According to DFT (LDA), a sheet of GeSSe (-1.2% uniaxial strain in its plane, at right angles to a shortest lattice vector) has a ΔE vs. the undeformed cell of 0.257 meV/atom and a 2D uniaxial stress σ (positive in tension) of -0.669 N/m.

At the rev-vdW-DF2 level, Li$_{2}$PtO$_{2}$ (Immm) shows a G$_{Hill}$ of 45.62 GPa, a Young's modulus (Voigt–Reuss–Hill average) of 117.5 GPa, a Voigt-Reuss-Hill Poisson ratio ν$_{VRH}$ of 0.288, a longitudinal acoustic velocity (polycrystalline average) of 4.536 km/s and a polycrystalline transverse sound velocity of 2.476 km/s.

According to DFT-PBE, Zr$_{4}$Al$_{2}$CN (P-3m1) has an atomic volume of 16.9 A^3/atom.

At the DFT-r2SCAN level, Rb2Ag4Mn2O5 (P21/c) shows a max. atomic spin moment m$_{s}$ of 4.380 Bohr magnetons.

At the WC level, LuScO$_{3}$ (lutetium scandium oxide) (R3m) shows a direction-averaged hole mass m$_{h}$ (harmonic mean) of 0.896 m0.

At the rev-vdW-DF2 level, tetragonal iron monotelluride shows a density of 7.204 g/cm³, a mean nearest-neighbor separation of 2.566 Å, a lattice parameter a of 3.617 Å, a c lattice constant of 6.463 Å and a mean Te-site bond distance (CN = 4) of 2.573 Å. In the lab, FeTe (P4/nmm) shows a density of 6.8 g/cm³ and a = 3.82, c = 6.28 Å (tetragonal PbO-type, 300 K, powder XRD).

According to DFT-PBE, CaGa (Cmcm) has an atomic volume of 26.2 A^3/atom.

According to SCAN, Al2BP3 (P3m1) (on the lattice of Ga2BP3) has a direction-averaged hole mass m$_{h}$ (harmonic mean) of 0.358 m0.

At the DFT-PBEsol level, MgZn4S4Se (R3m) shows a lattice parameter a of 3.865 Å, a c lattice constant of 47.52 Å, a density of 3.996 g/cm³, a mean nearest-neighbor separation of 2.342 Å, a shortest bond length from S to its first coordination sphere of 2.310 Å and a longest S–X distance (X = first-shell neighbor) of 2.453 Å.

According to DFT (LDA), IrFeCoSi (F-43m) has a density of electronic states g(E) within roughly 0.2 eV on either side of the Fermi level of 1.333 states/eV per atom, an avg. Fermi velocity v$_{F}$ of 1.944 10⁵ m/s, a spin polarization near E$_{F}$ of -65.61 % and a max. atomic spin moment m$_{s}$ of 2.493 Bohr magnetons.

According to DFT (LDA), Zn$_{2}$SnGeO$_{6}$ (R3) (uniaxial [0001] strain of +2%) has a lattice parameter a of 5.099 Å, a c lattice constant of 13.96 Å, a density of 6.628 g/cm³, a mean nearest-neighbor separation of 1.939 Å, a shortest bond length from O to its first coordination sphere of 1.875 Å and a longest O–X distance (X = first-shell neighbor) of 2.319 Å.

According to DFT-r2SCAN, LiMnVF6 (P321) has a net spin moment of 0.33 μB per atom.

At the WC level, fcc iridium shows an atomic volume of 14.1 A^3/atom. Experiment gives Ir (Fm-3m) a volume of 14.15 Å³/atom (diffraction).

According to PET-OMat-S (machine-learned potential), Bi3ZnN (Pm-3m) has an atomic volume of 24.3 A^3/atom.

At the DFT-PBEsol level, TaNb$_{2}$CN$_{2}$ (Immm) (-1.5% isotropic strain within the (001) plane) shows a lattice parameter a of 3.071 Å, a cell length b of 4.332 Å, a c lattice constant of 9.470 Å, a density of 10.72 g/cm³, a mean nearest-neighbor separation of 2.162 Å and a shortest bond length from Ta to its first coordination sphere of 2.166 Å.

According to DFT-r2SCAN, HgSc2S4 (P-42m) (using the HgGa2S4 cell parameters) has a calculated band-gap energy of 1.41 eV.